DFT results

PbCl2-type ThS2 (Pnma) | PBE0 | theoretical widest DOS gap near the Fermi level EF 2.527 eV | theoretical HOMO-LUMO gap 2.527 eV
monoclinic Ag-Cu-Sn compound Ag2CuSn(010) surface (P2_1/m), 9.1 Å slab | PBE (remark: doubtful: it includes the strain energy of another functional's geometry) | surface energy σ 0.71 J/m2
SnPbSe2 (P4/mmm) | PET-MAD-S 1.6 (machine-learned potential) | arithmetic mean of the Voigt and Reuss shear moduli 23.78 GPa | polycrystalline Young's modulus (Hill) 61.29 GPa | ΔH_mix relative to PbSe (Fm-3m) and SnSe (Fm-3m) 4.767 meV/atom | Voigt-Reuss-Hill Poisson ratio ν_VRH 0.289 | longitudinal sound velocity vl (polycrystalline) 3.373 km s⁻¹ | aggregate shear-wave velocity VS 1.839 km s⁻¹
hexagonal RbAlGeO4 (P6_3) | MACE-MPA-0 (machine-learned potential) | volume per atom 16.7 Å^3/atom
rhombohedral Mg2TiGeO6 (R3), neutral Ge antisite on the Mg site (GeMg) (site 1 of 2), 40-atom cell, chemical potentials of the pure elements | PBE | E_f 4.78 eV
tetragonal ordered Hf0.75Zr0.25O2 (P-42m), neutral Hf monovacancy (VHf) (site 2 of 2), periodic cell with 24 atoms | PBEsol | average outward relaxation of the first-neighbor shell around the defect 0.064 Å | max. displacement of host atoms 0.282 Å
monoclinic ordered W0.5Mo0.5SSe (Cm), freestanding sheet, 1-layer | PBE+D3(BJ) | electron affinity χ 3.90 eV
monoclinic silver phosphide AgP2(001) surface (P2_1/c), 14.2 Å slab | PBEsol | ionization energy 5.22 eV
cubic Ag2O (Pn-3m) | PBEsol | E_f -0.08 eV/atom [observed: formation enthalpy = -31.1 kJ/mol (298.15 K)]
orthorhombic iron gallium nitride Fe2GaN3(010) surface (Imm2), 9.4 Å slab | PBE (remark: doubtful) | mean NN distance 1.804 Å | film thickness measured between the outermost atomic centers 8.367 Å | shortest interatomic distance 1.712 Å
SnGeO4, (100) film, about 10 Å thick ({110} on the underlying tetragonal axes), with Se for the outermost O | LDA | theoretical energy gap 0.00 eV
PbSnS2 (R-3m), (10-10) surface, 4.8 Å film | PBE | theoretical minimum direct band gap 0.901 eV
rhombohedral GaAlNAs (R3m) | r²SCAN | volume per atom 16.6 Å^3/atom
InGa2SbAs2 (P3m1) | r²SCAN | theoretical energy gap 0.00 eV
trigonal cadmium mercury sulfide CdHg2S3(11-20) surface (P3m1), 4.2 Å slab | PBEsol | mean NN distance 2.451 Å | film thickness measured between the outermost atomic centers 2.473 Å | shortest interatomic distance 2.450 Å
orthorhombic zirconium oxide ZrO2 (Pnma), N replacing O (NO) (3-fold site), 6.25% N substitution | PBE | theoretical widest DOS gap near the Fermi level EF 2.691 eV | theoretical HOMO-LUMO gap 0.827 eV [observed: ZrO2 (phase not stated): band gap = 5.8 eV (gate oxide)]
monoclinic niobium vanadium oxide NbVO5 (Cc), N replacing O (N_O) (site 3 of 5), 3.33% N substitution | PBEsol | total spin moment ms of the cell 1 μ_B | maximum spin magnetic moment on a single atom 0.489 μ_B
cadmium oxide CdO, slab cut parallel to the (001) plane, about 12 Å thick, with copper in place of the outermost cadmium | LDA | average DOS within approximately ±0.2 eV of the Fermi level 0.708 states/eV per atom
GeSSe, neutral Ge vacancy in a sheet, 48-atom cell | PBE (remark: doubtful) | work function Φ 5.61 eV
LaScAl2O6 (Imm2), (100) surface, 7.9 Å film | LDA (remark: doubtful: it includes the strain energy of another functional's geometry) | surface energy σ 1.99 J/m2
titanium nitride TiN, (001) surface, 6.3 Å slab | PBEsol | surface energy σ 1.46 J/m2
ThBi2 (P4/nmm) | PBEsol (remark: doubtful) | average DOS within approximately ±0.2 eV of the Fermi level 0.414 states/eV per atom
rhombohedral vanadium chromium telluride VCrTe3 (R-3) | HSE06 | theoretical energy gap 0.00 eV
rhombohedral Ag-Cu-Al compound AgCuAl2 (R3m), Au replacing Cu (AuCu), 25% Au substitution | PBEsol | average DOS within approximately ±0.4 eV of the Fermi level 0.320 states/eV per atom
rhombohedral indium gallium oxide InGaO3 (R3c) | SevenNet-0 (machine-learned potential) | K0 153 GPa
paraguanajuatite (Bi2Se3), freestanding sheet, 2-layer-thick film | PBEsol+D3 | ionization energy 5.70 eV
monoclinic Co3Se4 | PBEsol | a 11.54 Å | length of lattice vector b 3.518 Å | c 6.050 Å | crystallographic density Dx 7.640 g/cm³ | mean NN distance 2.344 Å | lattice parameter β (conventional cell) 119.3 deg [observed: a = 12.1, b = 3.57, c = 6.18 Å (powder, diffraction, on the paper's own axes); Co3Se4 (bornhardtite, Fd-3m): density = 6.17 g/cm³]
tetragonal CuPN2(110) surface (I-42d), 9.3 Å slab | HSE06 | theoretical energy gap 3.00 eV
Nb2O5 (Pmmn) | LDA | volume per atom 13.6 Å^3/atom [observed: Nb2O5 (C2/c): volume = 11.91 Å³/atom (diffraction)]
SnSiGe2O8 (P-1) | PBEsol | low-frequency dielectric constant 14.0
orthorhombic Fe-Co-Ni compound Fe2CoNi (Cmcm) | PBE | E_f -0.01 eV/atom
Si9C (Imm2) | MACE-MPA-0 (machine-learned potential) (remark: without LO-TO splitting) | highest optical phonon frequency at Γ 522 cm⁻¹